ScFeSi (space group P4/nmm), cobalt-on-iron substitution, 1 in 8 | r²SCAN | cell length a: 3.916 Å | cell length c: 6.017 Å | average distance from the dopant site to its 4 nearest neighbors: 2.304 Å | relative change in volume per atom: -0.326 %
Sc4Hf3TaN8 (space group R-3m), O substituting for N (next to 3 Hf and 3 Sc), 1 in 16 | r²SCAN | cell length a: 6.335 Å | cell length c: 15.58 Å | average distance from the dopant site to its 6 nearest neighbors: 2.282 Å | relative change in volume per atom: -0.116 %
B-Ta2O5 (space group C2/c) | GGA-PBEsol | cell length a: 12.84 Å | b-axis lattice constant: 4.872 Å | cell length c: 5.528 Å | density: 8.737 g/cm³ | mean NN distance: 1.899 Å | lattice angle β of the conventional cell: 103.7 deg; vs experiment: a = 12.785, b = 4.854, c = 5.528 Å (X-ray powder diffraction, on the paper's own axes); Ta2O5 (phase not stated): density 8.2 g/cm³ (printed as specific gravity)
FeSb$_{2}$Se$_{4}$ (space group P$\bar{1}$), phosphorus-on-selenium substitution (site 2 of 4), 1 in 16 | GGA-PBEsol (remark: not the ground state; doubtful) | cell length a: 3.861 Å | b-axis lattice constant: 6.553 Å | cell length c: 13.16 Å | mean distance between the dopant and the closest atom: 2.218 Å | relative change in volume per atom: -3.640 %